Calculated properties

Within r2SCAN, tantalum metal (Ta) in Im-3m (+3% biaxial strain in the (001) plane) is found to have an electron-phonon resistivity at 300 K of 18 uOhm cm. In the lab, unstrained Ta (Im-3m) shows a resistivity of 12.4 μΩ cm (bulk).
Within r2SCAN, TiCuAl2 in P-6m2 (remark: doubtful) is found to have an electron-phonon resistivity at 300 K of 18 uOhm cm.
Within PBEsol, fcc platinum (+3% uniaxial strain along [110]) is found to have an electron-phonon resistivity at 300 K of 8 uOhm cm. Experimentally, unstrained Pt (face-centered cubic, Fm-3m) has a resistivity of 10.6 μΩ cm.
Within r2SCAN, rock-salt tin monoarsenide (at 4.5 GPa) is found to have an electron-phonon resistivity at 300 K of 7 uOhm cm. In experiments on SnAs (Fm-3m) at ambient pressure, the resistivity is 50 μΩ cm (298 K).
indium(II) telluride-II (at 6 GPa) was studied in r2SCAN, where its electron-phonon resistivity at 300 K equals 13 uOhm cm.
LaCu2 in P6/mmm was studied in r2SCAN, where its electron-phonon resistivity at 300 K equals 19 uOhm cm.
hexagonal close-packed magnesium metal was studied in r2SCAN, where its electron-phonon resistivity at 300 K equals 4 uOhm cm. Measurements on it find a resistivity of 4.35 μΩ cm (hcp, 293 K).
Within PBEsol, hcp metallic lithium (+1.5% uniaxial strain along [0001]) is found to have an electron-phonon resistivity at 300 K of 10 uOhm cm. Measurements on unstrained Li (Im-3m) find a resistivity of 9.28 μΩ cm (polycrystal, 293 K, handbook value).